Crystal & Space group & System & measured & Method & Remark & Result \\
\hline
rhombohedral ordered YSc$_{0.5}$Ga$_{0.5}$N$_{2}$ & R$\bar{3}$m & uniaxial strain ε = -4.5% along [1$\bar{1}$00] & - & BLYP & - & calculated minimum vertical band gap 1.376 eV \\
trigonal ordered Cd$_{0.25}$Mg$_{0.75}$S$_{0.625}$Se$_{0.375}$ & P3m1 & - & - & GGA-PBEsol & - & m$_{h}$* (harmonic average over directions) 0.430 m_0 \\
TiSiO4 & Cmmm & +0.75% biaxial strain in the (001) plane & Ti0.5Si0.5O2 (alloy): static permittivity = 23 (sol-gel film calcined at 600 C, 0.5 kHz to 13 MHz, approximate) & GGA-PBEsol & doubtful & low-frequency dielectric constant 214.4 \\
RuAs2 & Pnnm & on the lattice of RuP2 & - & r²SCAN & - & softest optical mode frequency at q = 0 (negative if unstable) 145.4 cm⁻¹ \\
antifluorite Na$_{2}$Se & - & - & volume = 26.31 Å³/atom (diffraction) & LDA & - & average volume per atom 24.7 Å³/atom \\
bcc Li & - & - & C44 = 9.6 GPa (single crystal), Poisson's ratio = 0.36 (bcc, 298 K) & GGA-PBE & - & elastic stiffness c44 10.97 GPa; isotropic Poisson ratio (VRH) 0.361 \\
tetragonal EuIn$_{2}$Si$_{2}$ & P4mm & - & - & WC & - & magnetic moment per atom 1.37 μB/atom \\
monoclinic As$_{3}$GaIn$_{2}$ & Cm & ordered Imm2 structure & - & PBEsol+D3(BJ) & - & average volume per atom 25.9 Å³/atom \\
tetragonal ordered Hf$_{0.5}$Zr$_{0.5}$SiO$_{4}$ & I$\bar{4}$m2 & - & - & WC & - & calculated energy gap 4.48 eV \\
hexagonal AsHgK & P6$_{3}$mc & - & - & AM05 & - & formation energy per atom -0.38 eV/atom \\
cubic fluorite O$_{2}$Sn & - & - & O2Sn (P42/mnm): volume = 11.97 Å³/atom (diffraction) & GGA-PBE & - & average volume per atom 11.3 Å³/atom \\
AuAsO2 & P4mm & - & - & GGA-PBE & without LO-TO splitting & highest-frequency Γ mode without LO–TO splitting 413 cm⁻¹ \\